Computed values

At the GGA-PBEsol level, Ag2 Be1 Ge1 S4 [I-4] shows a long-wavelength index of refraction (isotropic average) of 2.801.

At the GGA-PBEsol level, Be4CdZn3Te8 [P3m1] shows a long-wavelength index of refraction (isotropic average) of 2.848.

According to GGA-PBEsol, Cu1 I1 O2 Sr2 [R-3m] has a long-wavelength index of refraction (isotropic average) of 2.054 and an optical birefringence (extraordinary minus ordinary) of -0.055.

According to GGA-PBEsol, ordered Ge₀.₂Si₀.₈C [I-4] has a long-wavelength index of refraction (isotropic average) of 2.699.

At the r²SCAN level, wurtzite boron monophosphide [P6₃mc] (remark: doubtful) shows a long-wavelength index of refraction (isotropic average) of 2.946. In experiments on BP (F-43m), the refractive index is 2.98 (single crystal, Brewster angle at 778 nm).

At the GGA-PBEsol level, Bi1 Lu1 O2 S1 [P3m1] shows a long-wavelength index of refraction (isotropic average) of 2.758 and an optical birefringence (extraordinary minus ordinary) of 0.001.

According to GGA-PBEsol, CaMg2PAs [P3m1] has a long-wavelength index of refraction (isotropic average) of 2.940.

According to GGA-PBEsol, MgZnSe2 [I-42d] has a long-wavelength index of refraction (isotropic average) of 2.428.